Within DFT-PBE, hexagonal chromium cobalt arsenide CrCoAs (P-62m) (remark: not the ground state) is found to have a volume of 13.0 Å3/atom.

hexagonal hafnium silicide HfSi₂ (P6₄22) was studied in DFT-PBE, where its mass density equals 8.001 g/cm^3, its average distance from each atom to its closest neighbor equals 2.682 Å, its lattice parameter a equals 4.958 Å, its c lattice constant equals 6.862 Å and its mean bond length between the Hf site and its 10 nearest neighbours equals 2.804 Å. In experiments on HfSi2 (Cmcm), the density is 8.03 g/cm³ (theoretical density).

Within WC, monoclinic lanthanum lutetium yttrium oxide LaLuY₂O₆ (Pm) (under uniaxial strain of -2% in the [010] direction) is found to have a calculated band-gap energy of 3.77 eV.

Within PBE+D2, orthorhombic Se (Pbam) is found to have a D(E) averaged from about 0.2 eV below to about 0.2 eV above E_F of 0.488 states/eV per atom and a ΔE (vs. C2/m phase) of 5.46 meV/atom.

Within DFT-PBEsol, monoclinic cobalt nickel silicide CoNi₄Si₁₀ (C2/m) is found to have a minimum first-shell coordination distance d_min of Ni of 2.313 Å and a longest Ni–neighbour distance in the first coordination sphere of 2.351 Å.

A sheet of VReSe2S2 (+1% uniaxial strain in its plane, at right angles to a shortest lattice vector) was studied in PW91 (remark: doubtful), where its VBM depth below vacuum equals 5.28 eV.

Within DFT-PBEsol, tetragonal ruthenium cobalt silicide RuCoSi₂ (P4/mmm) (remark: without LO-TO splitting) is found to have a maximum zone-center phonon frequency (no LO-TO splitting) of 468 cm-1.

Within WC, tetragonal lanthanum zinc titanium oxide La₂ZnTi₃O₁₀ (I-4m2) (biaxial ε_∥ = +1%, (001) plane) is found to have a calculated direct gap E_g,dir of 2.220 eV.

monoclinic cobalt nickel oxide CoNiO₂ (P2/m) (biaxial ε_∥ = +2.4%, (100) plane) was studied in DFT-PBE, where its calculated band-gap energy equals 0.00 eV.

Within DFT-PBEsol, cubic Au-Cu-In compound AuCuIn (F-43m) is found to have a mass density of 10.57 g/cm^3, an average distance from each atom to its closest neighbor of 2.675 Å, a lattice parameter a of 6.178 Å and a mean bond length between the Cu site and its 4 nearest neighbours of 2.675 Å.

LiAlTe2 (R3m) was studied in AM05, where its calculated direct gap E_g,dir equals 0.356 eV.

Within DFT-PBE, monoclinic ZrTaSiGe (Pm) is found to have a D(E) averaged from about 0.2 eV below to about 0.2 eV above E_F of 0.475 states/eV per atom.

cubic protactinium antimonide Pa₃Sb₄ (I-43d) was studied in DFT-PBEsol, where its D(E) averaged from about 0.4 eV below to about 0.4 eV above E_F equals 2.144 states/eV per atom.

Within PBE+D3(BJ), CuSn7O8 (I4mm) is found to have a D(E) averaged from about 0.4 eV below to about 0.4 eV above E_F of 0.138 states/eV per atom.

Within optB88-vdW, orthorhombic ordered Zr₀.₇₅Ti₀.₂₅S₂ (Amm2) (at p = 4.5 GPa) is found to have a calculated band-gap energy of 0.47 eV.

cubic Pt (Fm-3m) was studied in rVV10, where its volume equals 16.3 Å3/atom. Experimentally, it has a volume of 15.08 Å³/atom (diffraction).